Simulation summary

formula	symmetry	system	measured	method	result
monoclinic W4S3Se5	Cm, no. 8	ordering with Cm symmetry, 45% of pairs unlike	-	PET-OMat-S (machine-learned potential)	energy relative to the Cm order with 50% unlike pairs 0.000 meV/atom
cubic Ni2CuSn	F-43m, no. 216	-	-	r2SCAN	lattice constant a 5.933 Å; density 9.531 g/cm³; mean distance to the nearest neighbour 2.569 Å
tetragonal Sr2RuTaO6	P4/mmm, no. 123	-	-	PBE	volume 13.0 Å³/atom
In3AlO6	R3	+1.5% uniaxial strain along [1-100], other dimensions held	-	PBEsol	mean electron effective mass 0.20 m_e
β-Y2Si2O7	-	+1.6% uniaxial deformation along [001], cell otherwise fixed	-	PBE	calculated band gap 4.85 eV
monoclinic In3Cu5O4	C2/m, no. 12	-	-	PBEsol	density of states within about 0.4 eV of the Fermi level 0.211 states/eV per atom
hexagonal Y3Mn13C2	P6/mmm, no. 191	-	-	PBE	formation energy 0.02 eV/atom
cubic SrZrO3	-	-	SrZrO3 (Pnma): volume 13.79 Å³/atom (diffraction)	PBEsol	volume 14.1 Å³/atom